compound & space group & system & expt. & theory & calculated band gap [eV] \\
\hline
hexagonal CaAuSb & No. 186 & - & - & sX-LDA & 0.00 \\
cubic Ba₆TiO₈ & No. 225 & - & - & DFT-PBEsol & 2.19 \\
tetragonal Y₄ZrAl₅ & No. 123 & - & - & DFT (LDA) & 0.00 \\
tetragonal Sc₃S₄ & No. 139 & +1.6% biaxial strain in the (100) plane & - & hybrid DFT (HSE06) & 0.00 \\
MgTe & Fm-3m & +0.5% biaxial strain in the (001) plane & unstrained MgTe (F-43m): band gap = 3.67 eV (2 K) & hybrid DFT (HSE06) & 0.99 \\
Al3BP3As & Pmm2 & +1% biaxial strain in the (001) plane, other dimensions held & - & WC & 0.72 \\
HgScOSe & C2/m & - & - & r2SCAN0 & 2.26 \\
rhombohedral SnBi₂Te₄ & No. 166 & - & - & DD-r2SCANH & 0.84 \\
tetragonal CaPd₂Sn & No. 123 & - & - & DFT (r2SCAN) & 0.00 \\
orthorhombic Ta₅Co & No. 65 & - & - & HSEsol & 0.00 \\
tetragonal Ga₂S₂Se & No. 109 & - & - & hybrid DFT (HSE06) & 3.52 \\
tetragonal RbMgAgTe₂ & No. 119 & +0.5% uniaxial strain along [001] & - & DFT (LDA) & 1.48 \\
tetragonal In₂GaP₂Sb & No. 119 & - & - & GW (G0W0@HSE06) & 0.93 \\
tetragonal Ba₃Ti₂S₇ & No. 139 & - & - & HSE12 & 0.84 \\
orthorhombic Ga₂SSe₂ & No. 44 & - & - & hybrid DFT (HSE06) & 2.38 \\
cubic SrMg₄Sc & No. 216 & - & - & BEEF-vdW & 0.00 \\
tetragonal Hf₂N₂O & No. 139 & - & - & DFT-PBEsol & 1.83 \\
Cs2PdSe2 & Immm & on the lattice of Cs2PdS2 & - & DFT (r2SCAN) & 1.08 \\
tetragonal Cu₂MnI₄ & No. 121 & on the lattice of Cu2CoI4 & - & DFT (r2SCAN) & 1.96 \\
monoclinic Sr₃Ca₅N₄Se & No. 8 & - & - & r2SCAN+D3(BJ)-ATM & 0.46 \\
Mg2Pb2SSe3 & P3m1 & on the lattice of Mg2Cd2SSe3 & - & hybrid DFT (HSE06) & 1.69 \\
cubic Sr₂TiAlO₆ & No. 225 & - & - & hybrid DFT (HSE06) & 0.00 \\
rhombohedral Al₆Ge₅ & No. 167 & - & - & DFT (r2SCAN) & 0.68 \\
HfZr2Se3Te3 & P3m1 & at 4.5 GPa & - & HSE06+D3(BJ) & 0.00 \\